crystal & symmetry & system & experiment & functional & remark & result \\
\hline
KNaGeAs2 & Ima2 & - & - & DFT-PBE & - & calculated smallest direct gap 0.745 eV \\
CaZrC4 & P-1 & +2.4% isotropic strain within the (001) plane & - & DFT-PBEsol & - & maximum first-shell bond length around zirconium 2.580 angstrom; (001) out-of-plane strain -2.742 % \\
Cu2MgHfSe4 & P-3m1 & - & - & DFT-PBEsol & - & density of electronic states g(E) within roughly 0.2 eV on either side of the Fermi level 0.453 states/eV per atom \\
Sr2NbRuO6 & I4/m & - & - & MACE-MPA-0 (machine-learned potential) & without LO-TO splitting & highest optical phonon frequency at Γ 683 cm^-1 \\
NbCr4C5 & R-3m & - & - & DFT-PBEsol & - & net magnetic moment μ 0.5 μB/atom \\
Cr2Sb2Al2O9 & Pbam & - & - & PBE+U & - & cell volume per atom 13 Å³ per atom \\
SnHfSiO6 & P2 & -1% isotropic strain within the (001) plane & - & DFT-PBE & - & strain energy Es 1.231 meV per atom; average in-plane normal stress (+ tensile, − compressive) -0.843 GPa \\
Ga2Sb2SeS2Te3 & - & ultrathin sheet & - & DFT-PBE & - & average nearest-neighbor distance ⟨dNN⟩ 2.679 angstrom; vertical height h between the lowest and highest atoms 7.281 angstrom; cell parameter a 3.904 angstrom; b 6.995 angstrom; average Ga-site bond length (6 nearest neighbors) 2.793 angstrom \\
BiNiO3 & R3c & - & BiNiO3 (triclinic distorted perovskite, P-1): band gap = 1.1 eV (powder, soft X-ray emission and absorption) & PW91 & - & calculated E_gap 0.0 eV \\
Nb2O5 & Pbam & - & Nb2O5 (C2/c): volume = 11.91 Å³/atom (diffraction) & DFT-PBEsol & - & cell volume per atom 17 Å³ per atom \\
BeCl2 & P-3m1 & - & BeCl2 (Ibam): volume = 22.58 Å³/atom (diffraction) & PBEsol+D3(BJ) & - & cell volume per atom 16 Å³ per atom \\
orthorhombic tridymite (SiO2) & C222_1 & - & SiO2 (phase not stated): formation enthalpy = -910.7 kJ/mol (298 K) & r2SCAN+D4 & doubtful: it includes the strain energy of another functional's geometry & formation energy -3.1 eV per atom \\
Sc2GaAlO6 & R3 & - & - & SevenNet-0+D3(BJ) (machine-learned potential) & - & bulk modulus K 203 GPa \\
Ga6PAs5 & P3m1 & +1.2% biaxial strain in the (10-10) plane & - & PBE0@PBE & - & calculated smallest direct gap 1.792 eV \\
K3MnB2O6 & Pnnm & - & - & PBE+U & - & formation energy -2.4 eV per atom \\
NaYO2 & I41/amd & - & - & MACE-MPA-0 (machine-learned potential) & - & min. optical phonon freq. at Γ (imag. as negative) 85.18 cm^-1 \\
InAl4P5 & R3m & -3% strain applied along the [0001] axis & - & DFT-PBE & - & cell parameter a 3.980 angstrom; unit-cell edge length c 47.05 angstrom; ρ_calc 2.914 g/cm^3; average nearest-neighbor distance ⟨dNN⟩ 2.366 angstrom; minimum distance from Al to its nearest neighbors 2.332 angstrom; maximum first-shell bond length around aluminum 2.405 angstrom \\
In3Ga2AlP6 & Cm & (001) biaxial strain, ε∥ = +2.25%, ε⊥ = 0 & - & HSE06@PBE & - & calculated E_gap 1.7 eV \\
Sr3Hf2RuO9 & P4/mmm & on the lattice of Sr3Ti2RuO9 & - & DFT-PBEsol & - & density of electronic states g(E) within roughly 0.4 eV on either side of the Fermi level 0.239 states/eV per atom; spin polarization around the Fermi energy 0.87 %; largest local spin magnetic moment μ_spin 0.111 μB \\
rhombohedral boron subnitride B13N2 & - & at 4 gigapascals & - & DFT (LDA) & - & density of electronic states g(E) within roughly 0.4 eV on either side of the Fermi level 0.177 states/eV per atom \\
YInB2N4 & Cm & - & - & r2SCAN+rVV10 & - & calculated E_gap 1.0 eV \\
ScSbSe2Te & - & ultrathin sheet & - & r2SCAN+D3(BJ) & doubtful & IP 4.9 eV \\
BaAl2 & Fd-3m & - & - & revTPSS & - & cell volume per atom 25 Å³ per atom \\
Ta2W2Se5Te3 & P3m1 & - & - & rev-vdW-DF2 & - & density of electronic states g(E) within roughly 0.4 eV on either side of the Fermi level 0.414 states/eV per atom \\